[r²SCAN] monoclinic Li6 O8 Sb1 V1 [P2]: V/N = 9 Å^3/atom
[r²SCAN+D3(BJ)-ATM] hexagonal Al6 Rh1 Zn2 [P-62m]: mean density of states in a window of roughly ±0.2 eV centred on EF = 0.293 states/eV per atom
[HSE06] La7Bi3N2 [Cmmm] (remark: doubtful: it includes the strain energy of another functional's geometry): heat of formation = -1.1 eV per atom
[HSEsol] monoclinic Hg1 Te3 Zn2 [Cc]: me* = 0.08 m_e
[r²SCAN+rVV10] (110) tetragonal Mg1 Ni2 Sc3 surface [P4/mmm], 4.4 Å film: workfunction = 3.3 eV
[HSE06] (100) monoclinic Ge1 Ni1 V1 surface [P21/m], 10.9 Å film: calculated band gap = 0.0 eV
[PBEsol] La3Ir2 [R-3], Ba substituting for La (14-fold site), 1 in 18: energy of substitution = 1.0 eV
[HSE06] triclinic Al3 As4 Ga5 P4 [P-1] (remark: doubtful: this method may have relaxed the cell to another structure than the given one): heat of formation = -0.1 eV per atom
[BEEF-vdW] tetragonal Al8 Cu1 Pt2 Rh1 [P422], Ni dopant on a Pt site (Ni(Pt)) (next to 8 Al and 2 Cu), 1 in 4 (remark: doubtful: it includes the strain energy of another functional's geometry): energy of substitution = 0.9 eV
[N12] Co3 Fe2 Ni2, (100) slab, about 8 Å thick (on the ordered crystal's own axes), with Ru for the outermost Fe: workfunction = 4.1 eV
[MACE-MPA-0 (machine-learned potential)] tetragonal Ag1 Co2 Cu1 [I4/mmm]: heat of formation = 0.4 eV per atom
[r²SCAN] (10-10) hexagonal Hf1 In1 Pd1 surface [P-62m], 6.6 Å film: mean nearest-neighbor separation = 2.761 Å, height difference between the highest and lowest nuclei in the film = 4.769 Å, shortest interatomic distance = 2.700 Å
[PBEsol] ScTeS [Cmcm], neutral Te-on-Sc antisite, 36-atom cell: mean density of states in a window of roughly ±0.4 eV centred on EF = 0.296 states/eV per atom
[HSE06] wolframite-type scandium niobate, Ir dopant on a Sc site (Ir(Sc)), 1 in 8: calculated maximum gap around the Fermi energy = 3.013 eV, calculated energy of the lowest unoccupied state relative to the highest occupied state = 3.013 eV [measured: undoped ScNbO4 (monoclinic wolframite-type, P2/c): band gap = 4.8 eV (powder, UV-vis diffuse reflectance)]
[r²SCAN+D3(BJ)] LaCu2Sb2S2O4 [I4/mmm], neutral Cu vacancy, 44-atom cell, from the pure elements: defect formation energy = 1.1 eV
[r²SCAN] Hf1 S6 Zr2, Sb dopant on a Hf site (Sb(Hf)) in a sheet, 1 in 4: unit cell dimension a = 6.384 Å, thickness between the outermost atoms = 2.881 Å, average bond length at the dopant site (6 nearest neighbors) = 2.589 Å, relative variation of the area per atom = 0.685 %